Simulation summary

We ran RPA@PBEsol on Mn2CoSi3 [Cmmm] (remark: not the ground state; doubtful: it includes the strain energy of another functional's geometry) and found that its heat of formation is -0.2 eV/atom. When BaSr2Li4 [Immm] is calculated with r2SCAN, the heat of formation is 0.0 eV/atom. When WNb<sub>4</sub> [C2/m] is calculated with MACE-MPA-0 (machine-learned potential), the heat of formation is 0.0 eV/atom. When TiAgCo2 [P4/mmm] is calculated with r2SCAN (remark: doubtful), the heat of formation is 0.1 eV/atom. When strontium dibromide (SrBr<sub>2</sub>) [P6<sub>3</sub>/mmc] is calculated with SevenNet-l3i5 (machine-learned potential), the heat of formation is -2.0 eV/atom. Experiment gives SrBr2 (P4/n) a formation enthalpy of -715.9 kJ/mol, or -2.473 eV/atom (298 K). When P3Se4 [R-3m] is calculated with rVV10, the heat of formation is 0.2 eV/atom. We ran r2SCAN on Tl<sub>2</sub>Al<sub>3</sub>P<sub>3</sub>S<sub>3</sub> [Pmm2] and found that its heat of formation is -0.5 eV/atom. When Cd2BeS2Se [Imm2] is calculated with PET-MAD-S 1.6 (machine-learned potential), the heat of formation is -0.9 eV/atom. When Na<sub>2</sub>PtS<sub>2</sub> [Immm] is calculated with optPBE-vdW, the heat of formation is -1.0 eV/atom. We ran r2SCAN on iron platinum (FePt) [Pm-3m] (remark: not the ground state) and found that its heat of formation is -0.2 eV/atom. When FePt (P4/mmm) is measured, the formation enthalpy is -45.9 kJ/mol (give or take 0.02). We ran TM on Hf2TlN [R3m] (remark: doubtful: it includes the strain energy of another functional's geometry) and found that its heat of formation is -1.0 eV/atom. We ran OFR2 on V2CoNi2Si4 [P3m1] and found that its heat of formation is -0.2 eV/atom.